Simulation summary

Lu3Si7 (Cmmm) was studied in DFT-PBEsol, where its volume equals 17.0 Å³ per atom.
InAlB2N4 (I-42m, tetragonal) was studied in LAK, where its volume equals 9.2 Å³ per atom.
Within PET-OMat-S (machine-learned potential), Hf2TiPd4P4 (Pm, monoclinic) (-2.25% uniaxial strain along [001]) is found to have a volume of 16.2 Å³ per atom.
Within DFT-PBEsol, ErIrSi3 (I4mm) (-0.8% uniaxial strain along [001]) is found to have a volume of 16.7 Å³ per atom.
Within mBEEF, platinum trifluoride (P321, trigonal) is found to have a volume of 16.1 Å³ per atom.
SiC (P-4m2) was studied in DFT-r2SCAN, where its volume equals 10.6 Å³ per atom. When SiC (R3m) is measured, the volume is 10.36 Å³/atom (diffraction).
Within PET-MAD-S 1.6 (machine-learned potential), Ba2Au6In (Fm-3m, cubic) is found to have a volume of 25.2 Å³ per atom.
KGaOTe (Pmm2, orthorhombic) was studied in DFT-r2SCAN, where its volume equals 25.7 Å³ per atom.
Within DFT-HSE06, Ta4SnC2As (P-6m2, hexagonal) (+0.8% biaxial strain in the (0001) plane) is found to have a volume of 15.0 Å³ per atom.
Within MACE-MPA-0 (machine-learned potential), Ba2CdB2O6 (R-3m) is found to have a volume of 14.2 Å³ per atom.
LiH3O2 (C2/m) (+0.75% biaxial strain in the (001) plane) was studied in DFT (LDA), where its volume equals 6.8 Å³ per atom. In experiments on unstrained LiH3O2 (C2/m), the volume is 7.59 Å³/atom (diffraction).
rhombohedral perovskite lanthanum cobaltate was studied in PET-OMat-S (machine-learned potential), where its volume equals 11.5 Å³ per atom. In experiments on LaCoO3 (Pm-3m), the volume is 11.15 Å³/atom (diffraction).
Within SevenNet-0 (machine-learned potential), distrontium copper trioxide (Immm, orthorhombic) (+3% biaxial strain in the (100) plane) is found to have a volume of 15.5 Å³ per atom. Experimentally, unstrained Sr2CuO3 (Immm) has a volume of 14.54 Å³/atom (diffraction).
Within HSE06+D3(BJ), C10H8Br2Cl2N2Pt (P-1, triclinic) (at 2 GPa) is found to have a volume of 11.5 Å³ per atom. Experiment gives C10H8Br2Cl2N2Pt (P-1) at ambient pressure a volume of 13.07 Å³/atom (150 K, diffraction).
Within r2SCAN+D3(BJ), Si2CO6 (C2, monoclinic) is found to have a volume of 10.2 Å³ per atom.
Within SevenNet-0 (machine-learned potential), Cu6Sn (R-3m, rhombohedral) (+2.25% biaxial strain in the (10-10) plane) is found to have a volume of 13.5 Å³ per atom.
Within DFT-PBEsol, Mn6ZnSnN2 (P4/mmm, tetragonal) is found to have a volume of 10.8 Å³ per atom.
Ag2TiN2 (P-3m1) was studied in r2SCAN+SOC, where its volume equals 12.5 Å³ per atom.
Within DFT-r2SCAN, CuCNS (P63mc) is found to have a volume of 16.9 Å³ per atom. In the lab, CuCNS (Pbca) shows a volume of 16.53 Å³/atom (diffraction).
Within DFT-r2SCAN, GaIn3N3As (P3m1, trigonal) is found to have a volume of 17.1 Å³ per atom.
In6NSb2PAs2 (Cm) (-1.2% biaxial strain in the (001) plane) was studied in DFT-r2SCAN, where its volume equals 27.1 Å³ per atom.
BaFe3O4 (Cmmm) was studied in PET-OMat-S (machine-learned potential) (remark: doubtful: it relaxed to a cell whose proportions differ from the given one's by over 8%), where its volume equals 16.3 Å³ per atom.
Within DFT-r2SCAN, CrSi (P213) (-3% uniaxial strain along [110]) is found to have a volume of 11.7 Å³ per atom. When unstrained CrSi (P213) is measured, the volume is 12.33 Å³/atom (diffraction).
Within DFT-PBEsol, SrCu (R-3m) (-0.75% biaxial strain in the (0001) plane) is found to have a volume of 29.3 Å³ per atom.